r2SCAN+rVV10 gives intermetallic MgPt2Sn2 (space group P-3m1) a volume of 20 Å³/atom. HSE06 predicts that Na3WO3F3 (space group R3) has a volume of 13 Å³/atom. r2SCAN+rVV10 gives lithium cadmium indium selenide (LiCdInSe3) (space group Cm) a volume of 27 Å³/atom. rev-vdW-DF2 gives tantalum selenide (TaSe5) (space group Cmcm) a volume of 25 Å³/atom. r2SCAN gives BaBiBS4 (space group C2/m) a volume of 26 Å³/atom. Experiment gives it a volume of 24.76 Å³/atom (293 K, diffraction). r2SCAN predicts that scandium germanide (ScGe2) (space group Cmcm) has a volume of 18 Å³/atom. r2SCAN predicts that Zr2As3Se (space group P4mm) has a volume of 20 Å³/atom. r2SCAN gives gold iridium selenide (AuIrSe4) (space group P2/m) a volume of 22 Å³/atom.